Computed values

N2SeS2O2 [C2/c] was studied in r²SCAN+D3(BJ), where its a equals 16.09 Å, its unit-cell edge length b equals 4.420 Å, its c-axis length equals 6.920 Å, its mass per unit volume equals 2.770 g/cm3, its mean NN distance equals 1.533 Å and its angle β between the conventional lattice vectors a and c equals 98.17 °. La4PdO8 [Cmmm] was studied in DFT-r2SCAN, where its formation energy equals -2.97 eV atom⁻¹. NpSn3 [P4/mmm] (+0.5% equibiaxial strain in (100)) was studied in DFT-PBEsol, where its c-axis length equals 4.557 Å, its mass per unit volume equals 10.28 g/cm3, its mean NN distance equals 3.224 Å, its minimum distance from Np to its nearest neighbors equals 3.224 Å, its distance from Np to its farthest first-shell neighbor equals 3.242 Å and its lattice strain perpendicular to the (100) planes equals -0.508 %. C5H4N2O2 [P21/m] was studied in HSE06+D3, where its calculated band-gap energy equals 4.40 eV. Within PBEsol+D3(BJ), beta-silver aluminate ([010] axis strained uniaxially by +1.5%) is found to have a calculated direct gap Eg,dir of 1.006 eV. Within DFT-PBEsol, V2CrFe [Fm-3m] (remark: doubtful) is found to have an average electron speed at the Fermi level of 2.770 10⁵ m/s. When unstrained CuPN2 (I-42d) is measured, a = 4.503, c = 7.616 Å (powder X-ray diffraction). Within DFT-HSE06, chalcopyrite-type CuPN2 (-2.4% equibiaxial strain in (001)) is found to have an a of 4.375 Å, a c-axis length of 7.808 Å, a mass per unit volume of 5.446 g/cm3, a mean NN distance of 1.743 Å, a minimum distance from Cu to its nearest neighbors of 2.075 Å and a distance from Cu to its farthest first-shell neighbor of 2.075 Å. Within rVV10, C5FeSe5 [C2/c] (-1% equibiaxial strain in (100)) is found to have a harmonic average of the effective mass of holes over crystal directions of 1.426 m0, a strain energy Es of 0.229 meV per atom and a mean in-plane stress σ∥ (positive = tensile) of -0.154 GPa. Within DFT-PBEsol, calcium tellurite (CaTeO3) [P21/c] is found to have an a of 6.433 Å, a unit-cell edge length b of 6.908 Å, a c-axis length of 8.384 Å, a mass per unit volume of 4.769 g/cm3, a mean NN distance of 1.991 Å and an angle β between the conventional lattice vectors a and c of 126.3 °. HfFeIr6 [Fm-3m] (at the lattice parameters of HfTaIr6) was studied in DFT-r2SCAN, where its net magnetic moment μ equals 0.46 Bohr magnetons per atom. Within DFT-r2SCAN, LiAuH2S2 [Pm] (at 6 GPa) is found to have a calculated direct gap Eg,dir of 1.172 eV. In the lab, BeTe (F-43m) shows a band gap of 2.8 eV. Within DFT-r2SCAN, B8 beryllium telluride is found to have a calculated band-gap energy of 0.00 eV.